Computed values

Calculations on cubic boron monoarsenide (#216) (under biaxial strain of -1.5% in the (001) plane) with revPBE yield an electron band mass of 0.29 m0.
Calculations on HfZrCN (#156) with DFT (r2SCAN) yield a ΔH_f of -1.37 eV atom⁻¹.
With revPBE, we obtain for TaSiC2 (#115) a density of states N(E) averaged over approximately E_F ± 0.2 eV of 0.512 states/eV per atom and a mean Fermi speed of 4.025 10⁵ m/s.
Calculations on LaNi2Si2 (I4/mmm) with PET-OMAD-S (machine-learned potential) (remark: without LO-TO splitting) yield a highest phonon wavenumber at q = 0 (without LO–TO splitting) of 334 cm^-1.
Measurements on LiAlO2 (I41/amd) find a density of 3.51 g/cm³ (δ) and a = 3.887, c = 8.3 Å (δ). Calculations on delta-lithium metaaluminate with DFT (PBEsol) yield a ρ of 3.498 g/cm^3, an average nearest-neighbor distance of 1.901 Å, an a-axis lattice constant of 3.878 Å, a lattice constant c of 8.322 Å and an avg. NN distance at the Al site (6 neighbors) of 1.928 Å.
Calculations on LuCdGe (P63mc) with DFT (r2SCAN) yield a density of states N(E) averaged over approximately E_F ± 0.2 eV of 0.318 states/eV per atom.
Calculations on NbFeSb (niobium iron antimonide) (#216) with revTPSS yield an electron band mass of 0.31 m0.
Calculations on SrGa2 (strontium digallide) (#191) with revPBE yield a density of states N(E) averaged over approximately E_F ± 0.2 eV of 0.435 states/eV per atom and a mean Fermi speed of 5.435 10⁵ m/s.
With GFN1-xTB (tight binding), we obtain for zinc-blende AlAs (F-43m) (+2% biaxial strain in the (111) plane, other dimensions held) an E_strain of 7.883 meV per atom and an average in-plane stress (tensile positive) of 2.800 GPa.
Calculations on K7LiS4 (#215) with DFT (PBEsol) yield a mean clamped-ion dielectric constant of 3.268, an isotropically averaged refractive index n(λ → ∞) of 1.808 and a birefringence Δn (n_e − n_o) of 0.000.
With DFT (PBEsol), we obtain for BeZnS2 (#115) a hole effective mass (harmonic mean over directions) of 0.432 m0, a Hill shear modulus of 46.62 GPa, a Young's modulus (Voigt–Reuss–Hill average) of 118.9 GPa, a C11 of 157.4 GPa and a C12 of 36.20 GPa.
With DFT (PBEsol), we obtain for C15 ZrMo2 (remark: without LO-TO splitting) a highest phonon wavenumber at q = 0 (without LO–TO splitting) of 335 cm^-1.
With DFT (PBEsol), we obtain for CdAg2S2 (#164) (remark: without LO-TO splitting) a highest phonon wavenumber at q = 0 (without LO–TO splitting) of 252 cm^-1.
With DFT (r2SCAN), we obtain for YMg (Pm-3m) (on the lattice of YZn) (remark: without LO-TO splitting) a highest phonon wavenumber at q = 0 (without LO–TO splitting) of 289 cm^-1.
Calculations on Pt2Ga3 (#164) with DFT (PBEsol) yield a basal-plane resistivity due to electron-phonon scattering at 300 K of 12.93 μΩ cm, a c-axis electron-phonon resistivity at 300 K of 26.11 μΩ cm, an electron-phonon coupling constant λ of 0.360 and an electron mean free path at 300 K of 11.66 nm.
Experiment gives unstrained HAlO2 (Pmn21) a volume of 7.05 Å³/atom (diffraction). With DFT (PBEsol), we obtain for HAlO2 (#31) (under biaxial strain of +3% in the (001) plane) a V/N of 7.3 A^3/atom.